Calculated properties

compound & symmetry & case & theory & remark & result & lab value \\
\hline
CoZn$_5$O$_6$ & #156 & +1% biaxial strain parallel to (0001) & DFT (PBE) & doubtful & electronic density of states near the Fermi level (within about 0.4 eV) 0.106 states/eV per atom; DOS spin polarization near E$_F$ -80.37 % & - \\
AlBAs$_2$ & #38 & - & DFT-LDA & - & electronic density of states near the Fermi level (within about 0.4 eV) 0.117 states/eV per atom & - \\
Ta2WMo3C6 & Cm & - & DFT-LDA & - & electronic density of states near the Fermi level (within about 0.4 eV) 0.469 states/eV per atom & - \\
Hf$_2$WTiO$_8$ & #65 & - & DFT (PBE) & doubtful & electronic density of states near the Fermi level (within about 0.4 eV) 0.509 states/eV per atom & - \\
CoNi2RhAl4 & Pmmm & - & DFT-LDA & - & electronic density of states near the Fermi level (within about 0.4 eV) 0.494 states/eV per atom & - \\
Janus PtSSe & #156 & P3m1 ordered phase, 50% dissimilar pairs & PBE+D3(BJ) & doubtful & electronic density of states near the Fermi level (within about 0.4 eV) 0.188 states/eV per atom & - \\
CoS2 & Pa-3 & - & DFT (PBEsol) & - & electronic density of states near the Fermi level (within about 0.4 eV) 0.619 states/eV per atom; DOS spin polarization near E$_F$ 14.13 %; highest spin magnetic moment among all atomic sites 0.709 Bohr magnetons & ordered moment = 0.85 μB (for Co, neutron diffraction) \\
Ag$_7$CuNi$_4$Sn$_4$ & #6 & - & DFT (PBE) & - & electronic density of states near the Fermi level (within about 0.4 eV) 0.444 states/eV per atom & - \\
ReAl$_6$ & #63 & - & DFT (PBEsol) & - & electronic density of states near the Fermi level (within about 0.4 eV) 0.248 states/eV per atom & - \\
FeSb & #63 & - & rSCAN & - & electronic density of states near the Fermi level (within about 0.4 eV) 0.717 states/eV per atom; highest spin magnetic moment among all atomic sites 2.137 Bohr magnetons & - \\
Ta$_2$WC$_3$ & #12 & - & DFT-LDA & - & electronic density of states near the Fermi level (within about 0.4 eV) 0.363 states/eV per atom & - \\
Ni$_3$Sb$_2$PCl & #5 & -3% [001] uniaxial strain & r²SCAN+rVV10+SOC & - & electronic density of states near the Fermi level (within about 0.4 eV) 0.479 states/eV per atom & - \\
Ga$_2$Al$_4$N$_3$Sb$_3$ & #156 & pressure: 1 GPa & rVV10 & - & electronic density of states near the Fermi level (within about 0.4 eV) 0.306 states/eV per atom & - \\
W$_3$MoGeSi$_7$ & #107 & - & DFT (PBE) & - & electronic density of states near the Fermi level (within about 0.4 eV) 0.152 states/eV per atom & - \\
Hf3CN2 & Fmmm & - & vdW-DF-cx & - & electronic density of states near the Fermi level (within about 0.4 eV) 0.223 states/eV per atom & - \\
HfZr$_2$TiSe$_8$ & #160 & - & revTPSS & - & electronic density of states near the Fermi level (within about 0.4 eV) 0.390 states/eV per atom & - \\
VTa$_2$NbO$_8$ & #65 & -3% biaxial strain parallel to (010) & DFT (PBEsol) & - & electronic density of states near the Fermi level (within about 0.4 eV) 0.442 states/eV per atom; DOS spin polarization near E$_F$ 24.68 %; highest spin magnetic moment among all atomic sites 1.837 Bohr magnetons; mean in-plane stress (negative in compression) -18.77 GPa & - \\
InAg7O4 & C2/m & +0.75% biaxial strain in the (001) plane & DFT (PBEsol) & doubtful: the average over energy may be far from the value at the Fermi level itself, and can even change the other way & electronic density of states near the Fermi level (within about 0.4 eV) 0.094 states/eV per atom & - \\
ZrTi2N3 & P-3m1 & P-3m1 order with 33% unlike pairs & r2SCAN meta-GGA & - & electronic density of states near the Fermi level (within about 0.4 eV) 0.354 states/eV per atom & - \\
Hg$_4$Te$_3$S & #65 & - & r²SCAN+rVV10 & - & electronic density of states near the Fermi level (within about 0.4 eV) 0.466 states/eV per atom & - \\
PtNi4CuAl6 & Pm & - & DFT (PBEsol) & - & electronic density of states near the Fermi level (within about 0.4 eV) 0.325 states/eV per atom & - \\
Ir3Co & Cmmm & +0.75% biaxial strain in the (001) plane & DFT (PBE) & - & electronic density of states near the Fermi level (within about 0.4 eV) 1.177 states/eV per atom; highest spin magnetic moment among all atomic sites 1.463 Bohr magnetons & - \\
HfZrTa$_2$S$_8$ & #10 & -1% [010] uniaxial strain & DFT (PBE) & - & electronic density of states near the Fermi level (within about 0.4 eV) 0.337 states/eV per atom & - \\
TaWSe4 & P-3m1 & +1% biaxial strain in the (0001) plane, other dimensions held & rev-vdW-DF2 & - & electronic density of states near the Fermi level (within about 0.4 eV) 0.370 states/eV per atom & - \\
Ta$_{10}$Ge$_3$Si$_3$ & #42 & uniaxial [100] strain of +2.4%, laterally clamped & DFT-LDA & - & electronic density of states near the Fermi level (within about 0.4 eV) 0.390 states/eV per atom & - \\
Li$_2$CaSi & #123 & P4/mmm ordered phase, 67% dissimilar pairs & DFT (PBEsol) & - & electronic density of states near the Fermi level (within about 0.4 eV) 0.715 states/eV per atom & - \\
YBi2 & Cmce & - & DFT (PBE) & - & electronic density of states near the Fermi level (within about 0.4 eV) 0.416 states/eV per atom & - \\
Cr$_3$O$_2$Se & #187 & pressure: 5 GPa & DFT (PBEsol) & doubtful & electronic density of states near the Fermi level (within about 0.4 eV) 0.841 states/eV per atom; DOS spin polarization near E$_F$ 46.87 %; highest spin magnetic moment among all atomic sites 3.219 Bohr magnetons & - \\
HfTi$_3$Nb$_2$N$_6$ & #156 & pressure: 2 GPa & RPBE & - & electronic density of states near the Fermi level (within about 0.4 eV) 0.419 states/eV per atom & - \\
Sr4Bi3 & I-43d & +2.4% shear strain between [110] and [001] & PBE+D4 & doubtful & electronic density of states near the Fermi level (within about 0.4 eV) 0.548 states/eV per atom & - \\
NbW$_2$Mo$_2$Si$_{10}$ & #69 & -0.8% biaxial strain parallel to (100) & DFT (PBEsol) & - & electronic density of states near the Fermi level (within about 0.4 eV) 0.208 states/eV per atom; energy difference ΔE with respect to the unstrained lattice 3.183 meV atom⁻¹; mean in-plane stress (negative in compression) -4.691 GPa & - \\
TaWN2 & P-6 & on the lattice of TaNbN2 & rev-vdW-DF2 & - & electronic density of states near the Fermi level (within about 0.4 eV) 0.490 states/eV per atom & - \\